{"formula": "Te2As2S", "case": "freestanding sheet, two layers, parallel, Te over As", "xc": "sX-LDA", "electron affinity χ [eV]": 4.24}
{"formula": "CdBr2", "case": "sheet, two layers, parallel, Br over a deeper Br", "xc": "DFT (LDA)", "interlayer binding energy Eb of the two sheets [J/m^2]": 0.120}
{"formula": "monoclinic RaN2", "sg": "C2/c", "xc": "LAK", "near-Fermi-level density of states (DOS, window half-width ≈ 0.4 eV) [states/eV per atom]": 0.591}
{"formula": "A15 V3Ga", "xc": "DFT (r2SCAN)", "crystallographic density Dx [g/cc]": 6.837, "average nearest-neighbor distance ⟨dNN⟩ [Å]": 2.452, "a-axis length [Å]": 4.764, "Ga–neighbour distance averaged over the 12 closest atoms [Å]": 2.663, "observed": "density = 6.64 g/cm³ (x-ray lattice parameters), a = 4.816 Å (A15)"}
{"formula": "tetragonal MnCuCo4Sn2", "sg": "P4/mmm", "case": "1 + 1 superlattice", "xc": "vdW-DF2", "remark": "doubtful: it relaxed to a cell whose proportions differ from the given one's by over 8%", "mean atomic volume [Å3/atom]": 14.5}
{"formula": "tetragonal AmOBr", "sg": "P4/nmm", "xc": "DFT-PBEsol", "mean atomic volume [Å3/atom]": 20.2, "observed": "volume = 20.20 Å³/atom (diffraction)"}
{"formula": "YbPdPtPb", "sg": "P4/mmm", "case": "2 + 2 superlattice", "xc": "TASK", "near-Fermi-level density of states (DOS, window half-width ≈ 0.4 eV) [states/eV per atom]": 0.376}
{"formula": "rhombohedral Ag2AlGaO4", "sg": "R-3m", "case": "1 + 1 superlattice", "xc": "optB86b-vdW", "remark": "doubtful", "directional harmonic mean hole mass ⟨1/mh*⟩⁻¹ [mₑ]": 0.757}
{"formula": "orthorhombic RbKCu2C4", "sg": "Pmmm", "case": "2 + 2 superlattice", "xc": "hybrid DFT (HSE06)", "calculated electronic band gap [eV]": 3.24}
{"formula": "monoclinic Nb2S3", "sg": "P21/m", "xc": "GFN1-xTB (tight binding)", "mean atomic volume [Å3/atom]": 16.7}
{"formula": "tetragonal NbRu2Zn", "sg": "P4/mmm", "xc": "DFT (r2SCAN)", "mean atomic volume [Å3/atom]": 14.6}
{"formula": "Y2RuZnB", "sg": "P4/mmm", "xc": "HISS", "near-Fermi-level density of states (DOS, window half-width ≈ 0.4 eV) [states/eV per atom]": 0.447}
{"formula": "orthorhombic AlGaSSe2", "sg": "Imm2", "case": "1 + 1 superlattice", "xc": "DFT (LDA)", "remark": "doubtful: it includes the strain energy of another functional's geometry", "formation energy [eV per atom]": -0.72}
{"formula": "YAgTe2", "sg": "P-3m1", "xc": "DFT (r2SCAN)", "calculated electronic band gap [eV]": 0.90}
{"formula": "orthorhombic MoWSiGe3", "sg": "Amm2", "case": "1 + 1 superlattice", "xc": "DFT-PBEsol", "formation energy [eV per atom]": -0.22}
{"formula": "orthorhombic CaMnO2", "sg": "Pmmm", "case": "3 + 3 superlattice", "xc": "DFT (r2SCAN)", "mean atomic volume [Å3/atom]": 12.4}
{"formula": "orthorhombic W2IrRh", "sg": "Pmma", "case": "2 + 2 superlattice", "xc": "DFT-PBEsol", "formation energy [eV per atom]": -0.25}
{"formula": "MgZnPd6Cu4", "sg": "P-3m1", "case": "1 + 1 superlattice", "xc": "hybrid DFT (HSE06)", "remark": "doubtful: it includes the strain energy of another functional's geometry", "formation energy [eV per atom]": -0.48}
{"formula": "ramsdellite TiO2", "xc": "hybrid DFT (HSE06)", "calculated electronic band gap [eV]": 4.12, "observed": "TiO2 (TiO2(B)): band gap = 3.0 eV (n-type)"}
{"formula": "tetragonal Hf2RuRh", "sg": "P4/mmm", "case": "1 + 1 superlattice", "xc": "DFT (r2SCAN)", "formation energy [eV per atom]": -0.91}
{"formula": "tetragonal LaAg2AlIn", "sg": "I4mm", "case": "3 + 3 superlattice", "xc": "TM", "near-Fermi-level density of states (DOS, window half-width ≈ 0.4 eV) [states/eV per atom]": 0.636}
{"formula": "YSeS", "sg": "Pmmn", "case": "2 + 2 superlattice", "xc": "DFT (r2SCAN)", "remark": "doubtful", "electron effective mass [mₑ]": 0.34}
{"formula": "LaDyCo4B2C2", "sg": "Amm2", "case": "1 + 1 superlattice", "xc": "DFT-PBEsol", "remark": "not the ground state", "formation energy [eV per atom]": -0.41}
{"formula": "tetragonal Si2SnGe", "sg": "P-4m2", "case": "1 + 1 superlattice", "xc": "DFT (r2SCAN)", "crystallographic density Dx [g/cc]": 4.253, "average nearest-neighbor distance ⟨dNN⟩ [Å]": 2.474, "a-axis length [Å]": 4.082, "unit-cell edge length c [Å]": 5.800, "Ge–neighbour distance averaged over the 4 closest atoms [Å]": 2.443, "Sn–neighbour distance averaged over the 4 closest atoms [Å]": 2.567}
{"formula": "tetragonal ZnSiAsP", "sg": "P-4", "case": "2 + 2 superlattice", "xc": "PET-OMAD-S+D3(BJ) (machine-learned potential)", "bulk elastic modulus [GPa]": 86}
{"formula": "monoclinic Y6AsPTe4", "sg": "P2/m", "case": "1 + 1 superlattice", "xc": "MACE-MPA-0 (machine-learned potential)", "formation energy [eV per atom]": -1.48}
{"formula": "tetragonal Hf2Zn", "sg": "I4/mmm", "xc": "hybrid DFT (HSE06)", "mean atomic volume [Å3/atom]": 20.0}
{"formula": "trigonal BaMgPH", "sg": "P3m1", "xc": "TASK", "directional harmonic mean hole mass ⟨1/mh*⟩⁻¹ [mₑ]": 0.687}
{"formula": "hexagonal ZrTiTe2", "sg": "P-6m2", "case": "1 + 1 superlattice", "xc": "DFT (r2SCAN)", "reflectance at 589 nm [%]": 45.70, "RI at 589 nm": 3.347, "k at 589 nm": 2.400, "RI at 193 nm": 1.928, "k at 193 nm": 2.232}
{"formula": "rhombohedral Ni6SnSb", "sg": "R-3m", "case": "2 + 2 superlattice", "xc": "PET-OMat-S (machine-learned potential)", "mean atomic volume [Å3/atom]": 12.9}
{"formula": "VMoB3", "sg": "C2/m", "case": "2 + 2 superlattice", "xc": "MACE-MPA-0 (machine-learned potential)", "G_VRH [GPa]": 220.3, "Young's modulus (Voigt–Reuss–Hill average) [GPa]": 543.5, "polycrystalline Poisson's ratio ν (Hill average)": 0.234, "longitudinal wave velocity of the polycrystalline aggregate [km s⁻¹]": 9.725, "transverse acoustic velocity vT in polycrystalline form [km s⁻¹]": 5.733, "Debye temperature from elastic constants [K]": 913.1}
{"formula": "AcHFI", "sg": "R3m", "xc": "rVV10", "electron effective mass [mₑ]": 0.90}